Computed values

HBr3 (space group P21, no. 4)
functional: HSE
calculated band gap Eg: 3.13 eV

Co2CuBe3 (space group P-3m1)
functional: r²SCAN
magnetization M: 0.00 μB/atom

GaV5O10 (space group P-1, no. 2)
functional: r²SCAN+U
density: 4.92 g/cc
energy relative to competing phases: 11 meV/atom

NiBe2 (space group I4/mmm, no. 139)
functional: r²SCAN
maximum local moment m_max: 0.36 μ_B
saturation magnetic polarisation Js: 0.16 T
modulus of the electron spin polarization P(EF): 14 %
lowest energy among non-FM spin configurations, referenced to FM: 5 meV per magnetic atom

Li4Sc2Nb2C3 (space group P-3m1)
functional: r²SCAN
average volume per atom: 16.9 A^3/atom

CrTi2Te4 (space group C2/m)
functional: GGA-PBE
calculated band gap Eg: 0.00 eV

EuRhO3 (space group Pnma)
functional: r²SCAN
calculated Eg^dir: 0.10 eV

Li2EuSn (space group Fm-3m, no. 225)
functional: r²SCAN+rVV10
bulk elastic modulus: 37 GPa

GeS2-II, start: r²SCAN
functional: G0W0 from r²SCAN
lowest direct QP gap from one-shot GW starting from r2SCAN: 4.27 eV
ΔEg (direct minus fundamental, G0W0 from r²SCAN): 0.18 eV

LiCuSi (space group P63/mmc, no. 194)
functional: r²SCAN
average volume per atom: 12.8 A^3/atom

ScPdAl (space group P-62m, no. 189)
functional: r²SCAN
bulk elastic modulus: 117 GPa

Ca2Pt2Hg (space group Immm)
functional: r²SCAN
formation energy: -0.89 eV per atom

SrIrZn2 (space group R-3m, no. 166)
functional: r²SCAN
calculated band gap Eg: 0.00 eV

ZrOsSi (space group P-62m), no spin
functional: r²SCAN
formation energy: -0.90 eV per atom

CdNi2O5 (space group P-1, no. 2)
functional: r²SCAN+U
magnetization M: 0.00 μB/atom

LiNiO2 (space group C2, no. 5)
functional: r²SCAN+U
formation energy: -1.50 eV per atom
lab value: LiNiO2 (R-3m): formation enthalpy = -593.2 kJ/mol (powder, 298 K, high-temperature oxide melt drop solution calorimetry)

Mg2MnN2 (space group I4/mmm)
functional: r²SCAN
calculated band gap Eg: 0.00 eV

MnWF6 (space group R-3, no. 148)
functional: r²SCAN+U
density: 5.12 g/cc

Tc3Ir (space group P63/mmc, no. 194)
functional: r²SCAN
calculated band gap Eg: 0.00 eV

K2CO3 (space group P63/mmc, no. 194)
functional: GGA-PBE
calculated Eg^dir: 3.29 eV

Cr2TeSeI (space group Pnma, no. 62)
functional: r²SCAN
remark: the magnetic order is undecided
magnetization M: 1.40 μB/atom

CsTbZnSe3 (space group Cmcm, no. 63)
functional: HSEsol
remark: 4f moments left out
magnetization M: 0.00 μB/atom

AgLuTe2 (space group P-3m1, no. 164)
functional: r²SCAN+rVV10
magnetization M: 0.00 μB/atom

K2Ag(CN)2 (space group P-1, no. 2)
functional: r²SCAN
energy relative to competing phases: 336 meV/atom